Benchmark for EuZn2P2 (P-3m1)

Net moment
- calculated, vdW-DF-cx: 1.398 μB/atom
- calculated, DFT-LDA: 1.396 μB/atom
- calculated, RPBE: 1.4 μB/atom
- calculated, HSE06 hybrid DFT: 1.4 μB/atom
- calculated, rev-vdW-DF2: 1.398 μB/atom
- calculated, DFT (PBE): 1.4 μB/atom
- calculated, rVV10: 1.396 μB/atom
- calculated, PBE0: 1.4 μB/atom
- calculated, BEEF-vdW: 1.4 μB/atom
- calculated, vdW-DF3-opt2: 1.398 μB/atom
- calculated, DFT (PBEsol): 1.398 μB/atom
- calculated, BLYP: 1.398 μB/atom
- calculated, r²SCANh: 1.4 μB/atom
- calculated, r2SCAN meta-GGA: 1.4 μB/atom
- expt.: 1.4 μB (saturation moment per atom, trigonal anti-La2O3 (CaAl2Si2) type, single crystal, in a saturating field, magnetisation versus field)
- expt.: 1.36 μB (saturation moment per atom, trigonal CaAl2Si2-type, single crystal, 2 K, SQUID magnetisation isotherm)

Lattice constant c
- calculated, r²SCAN+rVV10: 6.849 Å
- calculated, DFT (PBEsol): 6.723 Å
- calculated, HSE06 hybrid DFT: 7.008 Å
- calculated, vdW-DF2: 7.061 Å
- calculated, rev-vdW-DF2: 6.801 Å
- calculated, r2SCAN meta-GGA: 6.89 Å
- calculated, r²SCANh: 6.96 Å
- calculated, B3LYP: 7.126 Å
- calculated, BEEF-vdW: 6.963 Å
- calculated, optB86b-vdW: 6.792 Å
- calculated, PBE0: 7.004 Å
- calculated, HSE06+D3: 6.853 Å
- calculated, DFT (PBE): 6.861 Å
- calculated, DFT-LDA: 6.636 Å
- expt.: 7.006 Å (single crystal, 293 K, single-crystal XRD)
- expt.: 7.007 Å (300 K, powder XRD)

Lattice constant a
- calculated, r2SCAN meta-GGA: 4.059 Å
- calculated, PBE0: 4.086 Å
- calculated, DFT (PBE): 4.087 Å
- calculated, optB88-vdW: 4.089 Å
- calculated, r²SCAN+rVV10: 4.043 Å
- calculated, DFT (PBEsol): 4.019 Å
- calculated, HSE06+D3: 4.019 Å
- calculated, rVV10: 4.113 Å
- calculated, revPBE: 4.121 Å
- calculated, r²SCAN+D3: 4.033 Å
- calculated, r²SCANh: 4.067 Å
- calculated, vdW-DF3-opt2: 4.055 Å
- calculated, HSE06 hybrid DFT: 4.089 Å
- calculated, DFT-LDA: 3.977 Å
- expt.: 4.087 Å (trigonal CaAl2Si2-type, experimental lattice parameter from earlier work)
- expt.: 4.086 Å (single crystal, 293 K, single-crystal XRD)
- expt.: 4.078 Å (15 K, powder XRD)
- expt.: 4.087 Å (trigonal CaAl2Si2-type, 300 K, powder XRD Rietveld refinement)